Crystal & Symmetry & Case & Theory & Remark & Result & experiment \\
\hline
KSc2F7 & Cmmm & - & PBEsol & - & density 3.13 g/cm³ & - \\
GaAs:Cd ([Cd] = 10^16 cm⁻³, growth temperature 850 °C, anion share 0.45) & - & - & our DFT code (r2SCAN) & an upper limit & log10 of the compensating charge per cm³ 12 & - \\
Al$_{10}$Ga$_{26}$N$_{36}$ containing carbon as an impurity & - & - & VASP (HSE06 on PBE+U geometries) & - & level above the valence edge 1.162 eV; barrier to hole capture 0.276 eV; log10 of the hole capture coefficient -7.57 cm³/s; luminescence energy 2.24 eV & - \\
monoclinic cadmium phosphinate & C2/c & - & r2SCAN+rVV10 & - & volume 11.7 Å³ per atom & volume = 12.05 Å³/atom (293 K, diffraction) \\
CN|Si2|H at +2% strain with 25×10¹² electrons per cm² & - & - & our DFT code (LDA, charged gate) & - & Stark shift of the gap 12 meV & - \\
HfZrSb2 & P21 & (100) surface & RPBE & - & adsorption energy of H by RPBE -0.38 eV & - \\
trigonal BaMg$_{2}$Bi$_{2}$ & P$\bar{3}$m1 & - & a fit to the RPA's screening (on r2SCAN's bands) & - & inverse range of the screening 1.08 Å⁻¹ & - \\
B2 Ir2 Zn1 (1 0 3) surface & I4/mmm & - & PBE & - & work function 4.44 eV & - \\
GaSb, doped with 10^19.75 cm⁻³ Be, grown at 550 °C with anion share 0.65 and 10^−0.5 bar of hydrogen, annealed at 550 °C & - & - & VASP (PBEsol with hybrid band edges) & - & log10 of the holes per cm³ 19.75; log10 of the compensating charge per cm³ 15.68; log10 of the solubility per cm³ 19.73; supersaturation 0.00774 eV & - \\
hexagonal TbTh$_{2}$Al$_{6}$ & P6/mmm & H interstitial defect (H$_{i}$) & r2SCAN & 4f moments left out & binding energy of one added H atom 0.36 eV; volume that one added H atom takes up -0.5 Å³; change of the cell's net moment with one H atom added 0.00 μB & - \\
monoclinic Gd$_{2}$(CN$_{2}$)$_{3}$ & C2/m & - & r2SCAN & - & theoretical least direct gap 2.96 eV & - \\
hexagonal cesium magnesium trichloride & P6$_{3}$/mmc & - & DD-RSH-CAM with spin-orbit coupling & - & theoretical band gap 8.93 eV & band gap = 8.5 eV \\